Calculated properties

Crystal; Symmetry; expt.; Method; Remark; Result
FePSe; P21/c; -; DFT-r2SCAN; -; V/N 14.4 Å³/atom
URhIn; P-62m; -; DFT-r2SCAN; -; computed electronic band gap 0.00 eV
Y(OH)2F; P-1; -; DFT-r2SCAN; -; r2SCAN electronic dielectric constant 2.84
Ra4SrUO8; P1; -; DFT-r2SCAN; -; formation energy -2.97 eV atom⁻¹
NdTe2; I4/mmm; -; DFT-PBE; 4f moments left out; net spin moment 0.00 μB per atom
Pb(OH)2; Fdd2; Pb(OH)2 (phase not stated): density = 5.69 g/cm³; DFT-PBE; -; "mass density 5.76 g cm⁻³; formation energy with respect to competing phases 43 meV per atom; cohesive energy (E_coh) 3.77 eV atom⁻¹"
Sr2YTaO6; P21/c; band gap = 4.7 eV (powder, diffuse reflectance); DFT-HSE06; -; "computed smallest direct band-gap energy Eg,dir 5.55 eV; mass density 6.41 g cm⁻³; formation energy with respect to competing phases -36 meV per atom"
MoSi2N4; P63/mmc; -; DFT-HSE06; -; computed smallest direct band-gap energy Eg,dir 2.59 eV
Cs2Au2Sb; P-3m1; -; DFT-r2SCAN; -; V/N 39.8 Å³/atom
BaZnS2; P3m1; -; DFT-r2SCAN; -; r2SCAN electronic dielectric constant 5.33
KNaHg2Cl6; Pmc21; -; r²SCAN+rVV10; -; "mass density 4.38 g cm⁻³; formation energy with respect to competing phases 25 meV per atom; cohesive energy (E_coh) 2.53 eV atom⁻¹"
Zr2RuIr2Sn2; P-4m2; -; DFT-PBE; -; V/N 19.1 Å³/atom